DFT results

r2SCAN run on C1 Si1 (#194) finished: DOS near EF (about ±0.2 eV) = 0.095 states/eV per atom
MACE-MPA-0 (machine-learned potential) run on CrTi6C4Al (P-6m2), -0.5% biaxial strain in the (0001) plane finished: average volume per atom = 12.4 Å³/atom
HSE06 run on GeSb2Se4 (I-4m2) finished: theoretical band gap Eg = 0.00 eV
PBE run on Co1 Ni2 Si3 Zr3 (#156), biaxially strained by -1% in the (0001) plane finished: DOS near EF (about ±0.2 eV) = 0.558 states/eV per atom, elastic strain energy = 1.985 meV atom⁻¹, average in-plane stress (tensile positive) = -1.850 GPa
PBE run on orthorhombic YCrO3, +3.6% [100]/[001] shear strain (remark: not the ground state) finished: net magnetic moment μ = 0.60 μB/atom
LDA run on Fe4 Ni1 (#69), biaxially strained by -1% in the (001) plane finished: unit-cell edge length a = 2.780 Å, b-axis lattice constant = 3.798 Å, unit-cell parameter c = 19.39 Å, theoretical density = 9.152 g/cm^3, mean distance to the closest neighbouring atom = 2.353 Å, minimum first-shell distance around Ni = 2.353 Å
PBEsol run on wurtzite AlP (#186), under uniaxial strain of +2% in the [1-100] direction, other dimensions fixed finished: elastic strain energy = 3.808 meV atom⁻¹, uniaxial stress (tension positive) = 2.955 GPa
PBEsol run on cubic TaC, -1.5% [001] uniaxial strain finished: average volume per atom = 10.8 Å³/atom; vs lab value: unstrained TaC (Fm-3m): volume 11.04 Å³/atom (diffraction)
PET-OMAD-S (machine-learned potential) run on In4Ga2P5As (Pm) finished: Voigt–Reuss–Hill shear modulus = 32.21 GPa, VRH Young's modulus = 83.15 GPa
PBEsol run on Hf3 O8 Ti1 (#38), keeping the Hf3ZrO8 lattice (remark: doubtful) finished: me* = 2.58 m₀
PBE run on Ga1 La2 O6 Ti1 (#123) finished: net magnetic moment μ = 0.06 μB/atom
PET-OMAD-S (machine-learned potential) run on In2GaSb3 (P3m1) finished: C44 = 19.48 GPa, Poisson's ratio (Hill) = 0.285, empirically estimated Vickers hardness = 3.282 GPa, longitudinal sound velocity vl (polycrystalline) = 3.578 km s⁻¹, shear sound speed (polycrystalline) = 1.961 km s⁻¹, ΘD (elastic) = 203.9 K